First-principles data

Ge$_2$Si$_3$ (space group No. 160), +2.4% biaxial strain parallel to (0001), zero out-of-plane strain; GFN1-xTB (tight binding); calculated smallest direct gap: 0.789 eV
Al$_2$SeS (space group No. 187), +2.25% biaxial strain parallel to (0001), zero out-of-plane strain; HSE06@PBE; calculated smallest direct gap: 2.788 eV
rutile magnesium fluoride; GW (G₀W₀@PBE); calculated smallest direct gap: 11.12 eV; vs measured: band gap = 12.2 eV
LaYO$_3$ (lanthanum yttrium oxide) (space group No. 156), -2.25% axial strain along [1-100] at fixed cross-section; PBE0; calculated smallest direct gap: 6.818 eV
MgHg$_4$S$_5$ (space group No. 82), -3% [110] uniaxial strain; HSE06 hybrid DFT; calculated smallest direct gap: 1.089 eV
BN (space group Fmm2), -3% uniaxial strain along [010], other dimensions held; rev-vdW-DF2; calculated smallest direct gap: 4.474 eV; vs measured: BN (hexagonal (h-BN), P63/mmc): smallest direct gap = 6.4 eV (film, 300 K, photocurrent spectroscopy)
YNbO$_4$ (yttrium niobate) (space group No. 115), at 6 GPa; HSE06@PBE; calculated smallest direct gap: 4.181 eV; vs measured: YNbO4 (C2/c) at ambient pressure: optical gap = 4.3 eV (luminescence excitation spectrum)
TiSSe, two-dimensional crystal, at the lattice parameters of HfSSe; LDA+SOC (remark: doubtful: the gap is so narrow that the bands may be crossed or inverted); calculated smallest direct gap: 0.070 eV
SiO$_2$ (silica) (space group No. 139); DFT (PBEsol); calculated smallest direct gap: 5.532 eV; vs measured: SiO2 (P42/mnm): optical gap = 8.75 eV (single crystal, 290 K, optical absorption threshold)
K$_2$TaNbO$_6$ (space group No. 160), -2.25% biaxial strain parallel to (0001), zero out-of-plane strain; HSE06 hybrid DFT (remark: doubtful: the cell may not be fully relaxed); calculated smallest direct gap: 3.325 eV
Mg$_2$SeTe (space group No. 160); HSE03; calculated smallest direct gap: 2.409 eV
moschelite (mercurous iodide), +1.5% axial strain along [100] at fixed cross-section; HSE06@PBE; calculated smallest direct gap: 2.637 eV
Bi$_2$STe$_2$ (space group No. 160), at 1.5 GPa; PBE+D3(BJ); calculated smallest direct gap: 0.516 eV; vs measured: Bi2STe2 (R-3m) at ambient pressure: band gap = 0.22 eV (polycrystal, from the Seebeck coefficient against temperature)
ScGaN2 (space group P-4m2), +4.5% uniaxial strain along [100]; GW (G₀W₀@PBEsol); calculated smallest direct gap: 3.471 eV
S (sulfur) (space group No. 152), +2.4% biaxial strain parallel to (11-20), zero out-of-plane strain; HSE06@PBE; calculated smallest direct gap: 2.808 eV
LiNbO3-type magnesium metasilicate, +3% axial strain along [0001] at fixed cross-section; DFT-LDA; calculated smallest direct gap: 4.562 eV; vs measured: unstrained MgSiO3 (enstatite, Pbca): band gap = 8.8 eV (300 K, normal-incidence specular reflectance)
Ge$_2$TeSe (space group No. 26), +2.4% (001) biaxial strain; HSE06 hybrid DFT; calculated smallest direct gap: 1.124 eV
InB$_2$N$_3$ (space group No. 42); vdW-DF-cx; calculated smallest direct gap: 2.985 eV
SiGe$_2$N$_4$ (space group No. 122); HSE06@PBE; calculated smallest direct gap: 4.215 eV
PbSe (lead selenide), two-dimensional crystal, -1% equibiaxial in-plane strain; HSE06 hybrid DFT; calculated smallest direct gap: 1.612 eV
HS (space group No. 92); rev-vdW-DF2; calculated smallest direct gap: 3.452 eV
2H-gallium(II) sulfide, starting from the P63/mmc structure; optB88-vdW; calculated smallest direct gap: 1.353 eV; vs measured: smallest direct gap = 3.1 eV (hexagonal layered)
Bi$_3$SbTe$_6$ (space group No. 6); HSEsol; calculated smallest direct gap: 0.481 eV
BaPbZr$_2$O$_6$ (space group No. 123); RPBE; calculated smallest direct gap: 3.563 eV